dititanium nitride in P-31m, No. 162 was studied in PBEsol, where its ΔEf equals -1.41 eV atom⁻¹. In the lab, Ti2N (P42/mnm) shows a formation enthalpy of -397.4 kJ/mol, or -1.373 eV/atom (handbook value quoted as experimental).
VIrGe (vanadium iridium germanide) in F-43m, No. 216 was studied in r2SCAN, where its ΔEf equals -0.58 eV atom⁻¹.
MnNi2CuN (manganese nickel copper nitride) in P4/mmm, No. 123 was studied in PBEsol (remark: not the ground state), where its ΔEf equals -0.12 eV atom⁻¹.
intermetallic Ta3NbW2Cu2 in Pmm2, No. 25 was studied in OFR2 (remark: doubtful: it includes the strain energy of another functional's geometry), where its ΔEf equals 0.04 eV atom⁻¹.
Within HSE06, intermetallic ZnPd2In in Fm-3m, No. 225 is found to have a ΔEf of -0.71 eV atom⁻¹.
Ga5N3Sb2 in R3m, No. 160 was studied in r2SCAN, where its ΔEf equals -0.20 eV atom⁻¹.
intermetallic VPt2Al in Fm-3m, No. 225 was studied in PET-OMat-S (machine-learned potential), where its ΔEf equals -0.58 eV atom⁻¹.
Within r²SCAN+SOC, Pb4S3Se in I4/mmm is found to have a ΔEf of -0.56 eV atom⁻¹.
TiVRu2N2 (titanium vanadium ruthenium nitride) in Imm2, No. 44 was studied in r²SCAN+SOC, where its ΔEf equals -0.60 eV atom⁻¹.
Y2Ga2AlAs5 (yttrium gallium aluminum arsenide) in R3m, No. 160 was studied in PET-MAD-S 1.6 (machine-learned potential), where its ΔEf equals -0.68 eV atom⁻¹.
Within r2SCAN, SrTiPt2Al in I-4m2 is found to have a ΔEf of -0.96 eV atom⁻¹.
Within PET-OMAD-S (machine-learned potential), Zr2RuAl3 in R-3m is found to have a ΔEf of -0.60 eV atom⁻¹.
Within PBEsol+D3, 6H-ZnS in P63mc is found to have a ΔEf of -0.80 eV atom⁻¹. In the lab, ZnS (phase not stated) shows a formation enthalpy of -206 kJ/mol (298 K).
Within PBEsol, Au3Zn2 in I4/mmm is found to have a ΔEf of -0.19 eV atom⁻¹.
Within HSE06, La2AgCuSi2 (lanthanum silver copper silicide) in P-6m2, No. 187 is found to have a ΔEf of -0.65 eV atom⁻¹.
Within PBEsol, intermetallic Hf2Co in I4/mcm, No. 140 is found to have a ΔEf of -0.31 eV atom⁻¹.